Computed values

GaAl3P3As [Cm], +1% biaxial strain in the (001) plane
functional: PET-MAD-S 1.6+D3(BJ) (machine-learned potential)
average volume per atom: 21.0 Å³/atom

Au5Sn [R32], +0.75% biaxial strain in the (0001) plane
functional: r²SCAN
remark: doubtful: the k-mesh, or the interpolation on it, may be too coarse
average volume per atom: 18.5 Å³/atom
experimental value: unstrained Au5Sn (R32): volume 17.88 Å³/atom (diffraction)

ZnZr2 [I4/mmm]
functional: RPBE
average volume per atom: 21.0 Å³/atom

2H-PbI2 [P-3m1], -1.5% biaxial strain in the (0001) plane
functional: rev-vdW-DF2
average volume per atom: 41.7 Å³/atom
experimental value: unstrained PbI2 (P-3m1): volume 41.79 Å³/atom (diffraction)

Ni6SbTe2 [I4mm]
functional: r²SCAN
average volume per atom: 15.2 Å³/atom

Cu2HgSiTe4 [Fmm2]
functional: PET-OMat-S+D3(BJ) (machine-learned potential)
average volume per atom: 27.4 Å³/atom

Mg5In [R32]
functional: PBEsol
average volume per atom: 22.3 Å³/atom

CrCTe [Pmn21], (010) biaxial strain, ε = -2%
functional: PBE
average volume per atom: 15.1 Å³/atom